Calculated properties

* MgZrN₂ (space group R3̄m, rhombohedral), -3% (0001) biaxial strain: r²SCAN strain normal to the (0001) plane 1.136 %
* Ra₂LaOsO₆ (space group Fm3̄m, cubic): GGA-PBEsol (remark: not the ground state; without LO-TO splitting) top optical phonon 746 cm⁻¹
* Sr₄CaS₅ (space group I4/mmm, tetragonal): WC volume 26.1 Å³ per atom
* B2AsP (space group P-4m2): mBEEF volume 12.5 Å³ per atom
* zirconium monosulfide (space group P4/nmm, tetragonal), +1.6% (110) biaxial strain: TM (remark: doubtful) mean Fermi velocity 4.414 10⁵ m/s
* PbAt₂ (space group P6₃mc, hexagonal), under uniaxial strain of +2.4% in the [112̄0] direction: rVV10 energy relative to the unstrained cell 1.314 meV/atom, uniaxial stress, positive in tension 0.391 GPa
* PbLu₂O₄ (space group Cmcm, orthorhombic): r2SCAN+rVV10 volume 14.3 Å³ per atom
* Al₄P₂AsSb (space group P3m1, trigonal), with the lattice vectors of Ga₄P₂AsSb: r²SCAN calculated band gap 0.81 eV
* M-type LuTaO4 (space group C2/c), -0.5% uniaxial strain along [001]: HISS calculated smallest direct gap 6.715 eV
* V₅Ga (space group P2/m, monoclinic): r²SCAN density of states within about 0.4 eV of the Fermi level 0.979 states/eV per atom, highest zone-centre vibration of the computed cell 317.7 cm⁻¹
* Y₁₀PN (space group P2/m, monoclinic), +1% (001) biaxial strain: r²SCAN lowest optical phonon at the zone centre (negative if imaginary) 31.98 cm⁻¹
* VIr₃ (space group P6₃/mmc, hexagonal): optB88-vdW volume 14.1 Å³ per atom [observed: VIr3 (Pm-3m): volume = 13.83 Å³/atom (diffraction)]
* Cu₂MgSiS₄ (space group I4̄2m, tetragonal): PET-OMAD-S (machine-learned potential) (remark: without LO-TO splitting) top optical phonon 501 cm⁻¹
* Na₂CdZn₃AlGaTe₈ (space group P1, triclinic): r²SCAN (remark: without LO-TO splitting) top optical phonon 313 cm⁻¹
* BaNi3Ga2 (space group P6/mmm): GGA-PBEsol volume 16.1 Å³ per atom
* AlBP₂ (space group Pmn2₁, orthorhombic), under uniaxial strain of +0.75% in the [100] direction: r²SCAN calculated band gap 0.88 eV
* HfCr₂N (space group P4/nmm, tetragonal): HSE (remark: without LO-TO splitting) top optical phonon 590 cm⁻¹
* LaRh₂Si₂N (space group I4/mmm, tetragonal), +4.5% (100) biaxial strain, out-of-plane dimension fixed: r²SCAN calculated band gap 0.00 eV
* BAl₄AsSb₄ (space group R3m, rhombohedral): GGA-PBEsol lowest optical phonon at the zone centre (negative if imaginary) 35.82 cm⁻¹
* Sb₂Se₂Te (space group R3m, rhombohedral), under uniaxial strain of +1% in the [0001] direction: r2SCAN0 (remark: doubtful: the step to a band edge, which was taken from another method's bands, may not hold here) calculated band gap 0.94 eV
* layered lithium niobite, under uniaxial strain of +3% in the [112̄0] direction: optPBE-vdW volume 9.9 Å³ per atom [observed: unstrained LiNbO2 (P63/mmc): volume = 9.66 Å³/atom (diffraction)]
* Ga2GeTe (space group I-42d), +3% biaxial strain in the (001) plane: DFT-LDA (remark: without LO-TO splitting) top optical phonon 279 cm⁻¹
* RuIr₂ (space group I4/mmm, tetragonal), with the lattice vectors of RuPt₂: r²SCAN resistivity at 300 K 9.6 μΩ cm
* YNiSi (space group P6̄m2, hexagonal), with the lattice vectors of YAuSi: PBEsol+DMFT largest lasting moment of a d shell in the paramagnet 0.067 μB, largest instantaneous moment of a d shell 1.005 μB, mass enhancement of the quasiparticles 1.166
* Y₃CuAl₃Ge₂ (space group P6̄2m, hexagonal): GGA-PBEsol bulk modulus 90 GPa
* V₃Zn (space group P4/mmm, tetragonal), with the lattice vectors of V₃Al: GGA-PBEsol resistivity from phonons at 300 K (in the basal plane) 35.03 μΩ cm, resistivity from phonons at 300 K (along c) 51.46 μΩ cm, electron-phonon coupling constant λ 0.680, electrons' mean free path at 300 K 2.428 nm
* α-quartz silica (space group P3₂21, trigonal): GGA-PBEsol shear modulus (Hill average) 39.49 GPa, Young's modulus (Hill average) 81.96 GPa, elastic constant C11 75.01 GPa, elastic constant C12 2.90 GPa, elastic constant C13 5.71 GPa [observed: shear modulus = 45 GPa (quartz), Young's modulus = 76 GPa (quartz, single crystal, whisker, along whisker axis), C11 = 87 GPa (quartz, single crystal, at 273 or 293 K), C12 = 6.99 GPa (quartz, single crystal, constant electric field), C13 = 12 GPa (α quartz, single crystal)]
* Ti₃Mo₂WGe₂Si (space group Amm2, orthorhombic): r²SCAN energy of formation -0.51 eV per atom
* Sn2Cd3Se2Te3 (space group R3m): GGA-PBEsol calculated band gap 0.00 eV
* Lu₄CS₃ (space group I4/mmm, tetragonal), with the lattice vectors of Sc₄CS₃: r2SCAN+SOC density of states within about 0.2 eV of the Fermi level 0.243 states/eV per atom
* NbRuIrCo (space group Pmmm, orthorhombic): DFT-LDA density of states within about 0.2 eV of the Fermi level 0.888 states/eV per atom, mean Fermi velocity 3.986 10⁵ m/s
* Sc₆AlN₇ (space group I4/mmm, tetragonal): GGA-PBEsol volume 10.8 Å³ per atom